GW (G₀W₀@PBE) run on AlGaN2 (P3m1), (11-20)-plane biaxial strain: -3%, cell clamped out of plane finished: theoretical band gap E_g = 4.79 eV
HSE06@PBE run on PbSb2O6-type SrSb2O6 (P-31m), -2% uniaxial strain along [0001] finished: theoretical band gap E_g = 4.65 eV; vs measured: unstrained SrSb2O6 (P-31m): band gap = 5.0 eV (powder, optical)
GLLB-SC run on ZrSn4S10 (P-3m1) finished: theoretical band gap E_g = 1.97 eV
HSE06@PBE run on ZrS2 (Pca21) finished: theoretical band gap E_g = 1.89 eV; vs measured: ZrS2 (P-3m1): band gap = 1.82 eV
PBEsol run on NaLiB2O4 (I-4), [110] axis strained by -3.6%, remaining dimensions unchanged finished: theoretical band gap E_g = 6.90 eV
AM05 run on SrBi2Ta2O9 (I4/mmm), at 6 GPa finished: theoretical band gap E_g = 2.05 eV; vs measured: SrBi2Ta2O9 (Cmc21) at ambient pressure: band gap = 3.94 eV (photoconductivity)
PBEsol run on inverse perovskite Ti3AlN, [110] axis strained by +3%, remaining dimensions unchanged finished: theoretical band gap E_g = 0.00 eV
SCAN run on Nb2AsP (Pc), under uniaxial strain of +1.5% in the [010] direction finished: theoretical band gap E_g = 0.00 eV
LDA run on zinc blende SnGe, (110)-plane biaxial strain: -1.5% finished: theoretical band gap E_g = 0.00 eV
PBE run on YSc4N5 (I4/m) (remark: doubtful: the gap is so narrow that the bands may be crossed or inverted) finished: theoretical band gap E_g = 0.05 eV
PBE0 run on GeSi7 (P-4m2), (001)-plane biaxial strain: -3%, cell clamped out of plane finished: theoretical band gap E_g = 1.54 eV
PBE run on Ca2ScNbO6 (Pmm2) finished: theoretical band gap E_g = 2.49 eV